According to r2SCAN-L, ZrNi4Au (F-43m) has a volume of 13.2 Å³/atom. According to WC, lithium arsenide (Fm-3m) has a volume of 14.4 Å³/atom. In experiments on Li3As (P63/mmc), the volume is 16.27 Å³/atom (diffraction). At the DFT-LDA level, AlGaInYSb<sub>4</sub> (Pm) shows a volume of 32.1 Å³/atom. According to rSCAN, hexagonal cadmium telluride has a volume of 35.4 Å³/atom. When CdTe (F-43m) is measured, the volume is 34.01 Å³/atom (diffraction). At the GGA-PBEsol level, TlGaOs (I4mm) shows a volume of 17.4 Å³/atom. According to PET-OMat-S (machine-learned potential), CoTa<sub>4</sub>P (I422) has a volume of 15.6 Å³/atom. At the optB88-vdW level, Rb4LiH5 (R-3m) shows a volume of 22.6 Å³/atom. According to SG4, Cs2TiSe3 (Cmcm) has a volume of 33.9 Å³/atom. At the MS0 level, AlIn<sub>3</sub>As<sub>3</sub>Sb (R3m) shows a volume of 28.7 Å³/atom. At the HSE level, PtWZr<sub>6</sub> (I4/mmm) shows a volume of 20.7 Å³/atom. According to Stillinger-Weber (force field), Zn<sub>6</sub>S<sub>2</sub>TeSe<sub>3</sub> (P1) (uniaxially strained by +1.5% along [001]) has a volume of 22.9 Å³/atom. According to mBEEF, InBiV2O8 (I-4m2) has a volume of 13.3 Å³/atom. At the GGA-PBEsol level, Zn<sub>3</sub>MgS<sub>2</sub>Te<sub>2</sub> (C2) shows a volume of 24.2 Å³/atom. At the PBEsol+U level, NdCd<sub>3</sub> (Fm-3m) (remark: not the ground state) shows a volume of 24.2 Å³/atom. According to rMS-RPBEl, InAl2NAs2 (P3m1) (-1.5% biaxial strain in the (0001) plane) has a volume of 20.2 Å³/atom. According to SevenNet-l3i5+D3(BJ) (machine-learned potential), PtSn<sub>2</sub>S<sub>3</sub>Se<sub>3</sub> (P3m1) has a volume of 22.0 Å³/atom.